Simulation summary

With PBE+D3(BJ), we obtain for 4H-carborundum (space group P6_3mc, No. 186) a static k value of 10.4. When it is measured, the static permittivity is 9.7 (4H, 300 K). Calculations on orthorhombic ordered Sn0.5Si0.5O2 (space group Cmmm, No. 65) (at 3 GPa) with PBEsol yield a directionally averaged hole effective mass (harmonic mean) of 1.356 mₑ. With PBE, we obtain for monoclinic RhRu (space group P2/m, No. 10) a density of electronic states g(E) within roughly 0.2 eV on either side of the Fermi level of 1.131 states/eV per atom. Calculations on orthorhombic GaSBr (space group Pmmn, No. 59) with SevenNet-0+D3(BJ) (machine-learned potential) yield a volume of 23.5 A^3/atom. Calculations on stannite Cu2CdSnS4 (space group I-42m) with HSE06 yield a calculated electronic band gap of 0.94 eV. As measured, it has a band gap of 1.39 eV (tetragonal). Calculations on Zr2Si3C3Sn2 (space group R3m) with LDA yield a density of electronic states g(E) within roughly 0.2 eV on either side of the Fermi level of 0.529 states/eV per atom. With PBEsol, we obtain for Li5PS4Cl2 (space group Amm2) a volume of 18.1 A^3/atom. With PBE, we obtain for monoclinic CdSiO3 (cadmium metasilicate) (space group C2/m, No. 12) (-3% biaxial strain in the (100) plane) a ⟨σ_∥⟩ (tension positive) of -5.136 GPa. Calculations on tetragonal NiPtRu2 (space group P4/mmm, No. 123) with SevenNet-l3i5 (machine-learned potential) yield a modulus of rigidity (Hill average) of 69.02 GPa, an aggregate Young's modulus Y (VRH) of 188.2 GPa, a stiffness matrix element C11 of 288.0 GPa, a stiffness matrix element C12 of 222.2 GPa, a stiffness matrix element C13 of 180.5 GPa and a stiffness matrix element C33 of 329.2 GPa. With PBEsol, we obtain for M′-neodymium orthotantalate (-1% biaxial strain in the (010) plane) a cell parameter a of 5.156 Å, a lattice parameter b of 5.634 Å, a lattice constant c of 5.330 Å, a crystal density of 8.413 g/cm3, a mean NN distance of 1.990 Å and a minimum first-shell distance around Ta of 1.882 Å. Experimentally, NdTaO4 (P2/c) has a = 5.244, b = 5.597, c = 5.428 Å (X-ray diffraction, on the paper's own axes). Calculations on SnPb3Se2Te2 (space group C2/m) with MACE-MPA-0 (machine-learned potential) yield a volume of 32.2 A^3/atom. With HSE06@PBE, we obtain for trigonal ordered Mg0.5Zn0.5O (space group P3m1, No. 156) (-1.5% uniaxial strain along [0001]) a calculated electronic band gap of 3.62 eV. Experimentally, Mg0.5Zn0.5O (alloy) has a band gap of 4.5 eV (film, metastable solid solution). Calculations on orthorhombic tridymite (silicon(IV) oxide) (space group C222_1, No. 20) with PBE+D3(BJ) yield a volume of 14.6 A^3/atom. In the lab, it shows a volume of 15.08 Å³/atom (diffraction). Calculations on AuCu3-type Pd3Sc (on the lattice of LuPd3) with PET-MAD-S 1.6 (machine-learned potential) yield a bulk modulus of 100 GPa. With PBEsol, we obtain for Rb2Ca2AsSb (space group P4mm) (+1.5% biaxial strain in the (001) plane) a volume of 37.6 A^3/atom. With SevenNet-0 (machine-learned potential), we obtain for LiAgCuS2 (space group C2/m) a formation energy of -0.27 eV per atom.